{"formula": "PdNi3Si4", "sg": "Pm", "case": "+2% biaxial strain in the (001) plane", "xc": "PET-OMat-S (machine-learned potential)", "volume [Å³ per atom]": 13.1}
{"formula": "monoclinic WMoS₂Se₂", "sg": "Cm", "case": "(100) in-plane biaxial strain of +0.75%", "xc": "PET-OMAD-S+D3(BJ) (machine-learned potential)", "volume [Å³ per atom]": 17.7}
{"formula": "rhombohedral Hf₃N₂", "sg": "R3m", "case": "(101̄0) in-plane biaxial strain of -0.8%", "xc": "DFT-PBE", "volume [Å³ per atom]": 13.8}
{"formula": "CsMnI3", "sg": "P63/mmc", "case": "+3% biaxial strain in the (0001) plane", "xc": "MACE-MPA-0 (machine-learned potential)", "volume [Å³ per atom]": 44.9, "experiment": "unstrained CsMnI3 (P63/mmc): volume 40.42 Å³/atom (diffraction)"}
{"formula": "trigonal In₂AlN₃", "sg": "P3̄m1", "xc": "MACE-MPA-0 (machine-learned potential)", "volume [Å³ per atom]": 11.5}
{"formula": "trigonal Al₂PAs", "sg": "P3m1", "case": "uniaxial strain ε = -1.6% along [0001]", "xc": "SevenNet-l3i5 (machine-learned potential)", "volume [Å³ per atom]": 21.9}
{"formula": "orthorhombic LaLuAl₂O₆", "sg": "Imm2", "xc": "revTPSS", "volume [Å³ per atom]": 10.3}
{"formula": "monoclinic Sc₂Au₂O₃Se₃", "sg": "C2", "xc": "DFT-PBEsol", "volume [Å³ per atom]": 17.6}
{"formula": "scrutinyite-type SnO₂", "xc": "MACE-MPA-0 (machine-learned potential)", "volume [Å³ per atom]": 12.3, "experiment": "SnO2 (P42/mnm): volume 11.92 Å³/atom (diffraction)"}
{"formula": "orthorhombic Ba₂SnTiO₆", "sg": "Amm2", "case": "uniaxial strain ε = +1.5% along [010]", "xc": "PET-OMat-S (machine-learned potential)", "volume [Å³ per atom]": 14.3}
{"formula": "orthorhombic AgCuO₄", "sg": "Amm2", "case": "at 2.5 GPa", "xc": "DFT-PBE", "volume [Å³ per atom]": 10.6}
{"formula": "cubic Lu₄Bi₃P", "sg": "Pm3̄m", "xc": "PET-MAD-S 1.6 (machine-learned potential)", "volume [Å³ per atom]": 27.1}
{"formula": "hexagonal TaPbSe₂", "sg": "P6̄m2", "case": "at 3 GPa", "xc": "PET-MAD-S 1.6 (machine-learned potential)", "volume [Å³ per atom]": 23.6, "experiment": "TaPbSe2 (P-6m2) at ambient pressure: volume 23.96 Å³/atom (diffraction)"}
{"formula": "tetragonal SrAgOF", "sg": "P4/nmm", "case": "at 4 GPa", "xc": "DFT-PBE", "volume [Å³ per atom]": 15.2}
{"formula": "Ga3NO3", "sg": "P63/m", "case": "-1.2% biaxial strain in the (10-10) plane", "xc": "DFT-PBEsol", "volume [Å³ per atom]": 12.9}
{"formula": "rhombohedral MgZnO₂", "sg": "R3̄m", "case": "uniaxial strain ε = -2% along [0001]", "xc": "DFT-PBEsol", "volume [Å³ per atom]": 9.4}
{"formula": "MgCu2-type CaAl₂", "xc": "DFT-PBE", "volume [Å³ per atom]": 21.5, "experiment": "volume 21.49 Å³/atom (diffraction)"}
{"formula": "Ni3Sn3Si", "sg": "Cm", "xc": "DFT-PBEsol", "volume [Å³ per atom]": 16.2}
{"formula": "orthorhombic TaNbAsSb", "sg": "Imm2", "xc": "PET-OMAD-S (machine-learned potential)", "volume [Å³ per atom]": 18.9}
{"formula": "Cd2SSe", "sg": "P3m1", "xc": "DFT-PBEsol", "remark": "doubtful", "volume [Å³ per atom]": 26.5}
{"formula": "Al2InN3", "sg": "P-3m1", "xc": "PET-OMat-S (machine-learned potential)", "volume [Å³ per atom]": 9.9}
{"formula": "rhombohedral Rb₂TeCl₃Br₃", "sg": "R3m", "case": "uniaxial strain ε = +3% along [112̄0]", "xc": "MACE-MPA-0 (machine-learned potential)", "volume [Å³ per atom]": 36.9}
{"formula": "Cu3Au-type ZrIr₃", "xc": "PET-OMat-S (machine-learned potential)", "volume [Å³ per atom]": 15.7, "experiment": "volume 15.29 Å³/atom (diffraction)"}
{"formula": "trigonal Au₃Cu₃Sn₅Bi", "sg": "P3m1", "case": "(0001) in-plane biaxial strain of +1.6%", "xc": "DFT-PBEsol", "volume [Å³ per atom]": 21.3}
{"formula": "cubic BaSrHf₂O₆", "sg": "Fm3̄m", "case": "(001) in-plane biaxial strain of -1.2%", "xc": "DFT-PBE", "volume [Å³ per atom]": 14.4}
{"formula": "trigonal Sc₂InAlN₄", "sg": "P3m1", "xc": "DFT-PBEsol", "volume [Å³ per atom]": 13.5}
{"formula": "monoclinic CoPt₂NiSi₄", "sg": "Pm", "xc": "MACE-MPA-0 (machine-learned potential)", "volume [Å³ per atom]": 13.6}
{"formula": "monoclinic RuCo₂NiSi₈", "sg": "Cm", "xc": "DFT-PBEsol", "volume [Å³ per atom]": 13.2}
{"formula": "tetragonal Sn₅STe₄", "sg": "I4/mmm", "case": "uniaxial strain ε = +1.5% along [001]", "xc": "DFT-PBE", "volume [Å³ per atom]": 31.8}
{"formula": "monoclinic CsH₂PO₄", "sg": "P2₁/m", "case": "uniaxial strain ε = -4.5% along [001]", "xc": "PET-MAD-S 1.6 (machine-learned potential)", "volume [Å³ per atom]": 14.2, "experiment": "unstrained CsH2PO4 (P21/m): volume 14.67 Å³/atom (diffraction)"}
{"formula": "tetragonal VTa₂MoSi₈", "sg": "P4/mmm", "xc": "DFT-PBE", "volume [Å³ per atom]": 14.0}
{"formula": "monoclinic Si₇C₆Ge", "sg": "Cm", "case": "at 8 GPa", "xc": "DFT-r2SCAN", "volume [Å³ per atom]": 11.4}